Calculated properties

DyFeO₃ orthoferrite was studied in RPBE (remark: of the electrons alone, at long wavelengths), where its refractive index n equals 3.15 and its n_max − n_min equals 0.158. In experiments on DyFeO3 (Pnma), the size of the birefringence is 0.034 (orthorhombic perovskite, at 633 nm). wittichenite (BiCu₃S₃) was studied in AM05, where its cell length a equals 6.571 Å, its cell parameter along the b axis equals 7.421 Å and its length of lattice vector c equals 10.491 Å. In experiments on it, a = 6.706 Å (300 K, powder XRD, on the paper's own axes). Within r2SCAN+D3, ferroelectric Sn₂P₂S₆ is found to have a cell length a of 6.538 Å, a cell parameter along the b axis of 7.463 Å, a length of lattice vector c of 11.520 Å and a unit-cell angle β of 123.89 deg. Experimentally, Sn2P2S6 (Pc) has a = 6.523 Å (293 K, X-ray powder diffraction, on the paper's own axes). Within r2SCAN+rVV10, AlTi4N3 (space group P63/mmc) is found to have a stiffness matrix element C33 of 400 GPa, a stiffness matrix element C44 of 174 GPa and a stiffness matrix element C66 of 167 GPa. Within vdW-DF3-opt2, chalcopyrite ZnGeAs₂ (space group #122) is found to have a stiffness matrix element C33 of 96.3 GPa, a stiffness matrix element C44 of 49.7 GPa and a stiffness matrix element C66 of 48.8 GPa. anosovite-type Ta₃N₅ was studied in DFT (LDA) (remark: the highest polar mode's), where its Γ-point TO mode frequency equals 856 cm-1. Cu2 S4 Sn1 Tl2 (space group #72) was studied in DFT-r2SCAN, where its cell length a equals 5.290 Å, its cell parameter along the b axis equals 11.503 Å and its length of lattice vector c equals 13.614 Å. Experiment gives it a = 5.379, b = 11.268, c = 13.413 Å (175 K, diffraction, on the paper's own axes). Within HSEsol, Heusler Co₂FeGa is found to have a spin magnetic moment of Co of 1.46 Bohr magnetons and a spin magnetic moment of Fe of 3.18 Bohr magnetons. Cd1 Se4 Sn1 Tl2 (space group #121) was studied in revPBE+D3, where its cell length a equals 7.951 Å and its length of lattice vector c equals 6.866 Å. In the lab, it shows a = 8.048, c = 6.857 Å (X-ray diffraction). Fe2 Lu1 O4 (space group #166) was studied in optB88-vdW, where its average volume per atom equals 12.2 Å³ per atom. When it is measured, the volume is 12.34 Å³/atom (diffraction). Within DFT-r2SCAN, anglesite (PbSO₄) is found to have a cohesive energy E_coh of 4.41 eV per atom. Experimentally, it has a cohesive energy of 2390.4 kJ/mol (298 K). Within DFT-PBE, B1 MgS is found to have a cell length a of 5.230 Å. As measured, MgS (Fm-3m) has a = 5.2 Å (cubic, 298 K).